Q: What does r2SCAN+rVV10 give for FePt (space group R-3m)?
A: The net moment is 1.64 μB/atom.
Experiment gives FePt (P4/mmm) a saturation moment per atom of 1.7 μB (magnetization).